| Crystal | Symmetry | Case | Theory | Remark | Result | observed |
|---|---|---|---|---|---|---|
| Ca3V2O7 | Cmc21 | - | r2SCAN+U | - | E_f(V_O) at the surface 4.22 eV | - |
| triclinic LiBi4Cu3W8O32 | P-1 | (100) surface plane | r2SCAN | perhaps lowered by a distortion | E_surf 0.45 J/m² | - |
| rhombohedral HgIn4P4S | R3m | neutral S vacancy defect (Vac_S), under sulfur-rich conditions | r2SCAN+rVV10 | - | formation energy E_f 1.89 eV | - |
| orthorhombic AgSc6S4 | Cmcm | - | r2SCAN | - | net spin moment 0.00 μB/atom | - |
| delafossite CuFeO2 | R-3m | neutral O vacancy, O-rich | r2SCAN+U | - | formation energy E_f 4.54 eV | - |
| hexagonal Sc2Si3O9 | P63/mcm | - | r2SCAN | - | rigidity modulus 53 GPa; tensile modulus 143 GPa | - |
| Sr3Bi2O | Pbam | (010) surface, slab: large | the study of adsorption in HSE06+D4 (starting from r2SCAN's structures) | at this coverage | adsorption energy ΔE_H calculated with HSE06+D4 -0.52 eV | - |
| monoclinic Cu2Al2Se3S | C2 | substitutional Be impurity at the Al site (Be_Al) | the study of a defect in DD-RSH-CAM (with r2SCAN's lattice and size correction) | - | acceptor charge transition level (CTL) of the defect above EV in DD-RSH-CAM 1.06 eV; DD-RSH-CAM energy separation between the deepest defect level and the nearer of the VBM and CBM 1.06 eV | - |
| chalcopyrite copper aluminum ditelluride | - | - | QSGW with the vertex | - | bandgap Eg (QSGW + vertex) 2.47 eV; minimum direct band gap from QSGW with vertex corrections 2.47 eV | band gap = 2.06 eV, band gap = 2.06 eV |
| Ca3MoO6 | P21/c | (11-2) surface | r2SCAN | - | E_surf 1.06 J/m² | - |
| monoclinic Er(OH)Se | P21/m | - | r2SCAN+rVV10 | 4f moments left out | net spin moment 0.00 μB/atom | - |
| monoclinic Er3CuGa3 | C2/m | - | r2SCAN | - | volume per atom 20.9 Å^3/atom | - |
| orthorhombic Zr2Ga3 | Fdd2 | (131) surface plane | PBEsol | - | E_surf 1.90 J/m² | - |
| LaB6 | Pm-3m | - | r2SCAN | - | net spin moment 0.00 μB/atom | - |
| hexagonal Hf3Ti2Ge3 | P63/mcm | - | PBEsol | - | density 10.25 g/cm3; signed distance to the hull of all other phases (positive above) -24 meV/atom; density of states at the Fermi energy 0.44 per eV per atom | - |
| monoclinic Ba2Ti3Nb4O18 | P21/c | (100) surface plane | the study of adsorption in HSE06+D4 (starting from r2SCAN's structures) | - | ΔE_ads(CO) at the HSE06-D4 level -0.38 eV | - |
| beta-MoB | Cmcm | - | r2SCAN+rVV10 | - | rigidity modulus 211 GPa; tensile modulus 521 GPa | MoB (α, I41/amd): Young's modulus = 345 GPa (298 K) |
| hexagonal Sc3IrAl3Si2 | P-62m | - | r2SCAN | - | computed E_gap 0.00 eV | - |
| monoclinic Mg2TeO5 | C2/c | - | r2SCAN | - | ΔHf -2.12 eV per atom | - |
| tetragonal CaZrV2O8 | I-4m2 | - | PBE0 | - | ΔHf -2.94 eV per atom | - |
| orthorhombic In5As3S3 | Pmm2 | neutral S vacancy defect (Vac_S), under sulfur-rich conditions | r2SCAN | - | formation energy E_f 1.27 eV | - |
| La2AgIn8 | P4/mmm | interstitial N | r2SCAN | - | N binding energy (one added atom) -0.26 eV; volume change on inserting one N atom 7.5 Å³; net cell magnetic moment change ΔM for one added N atom 0.00 μ_B | - |
| Mg7CdIn8Se16S4 | P3m1 | - | HSE06+D3 | - | computed E_gap 1.68 eV | - |
| cubic Ca4Al6O12Se | I-43m | - | HSE06 | - | computed Eg (direct) 4.59 eV | - |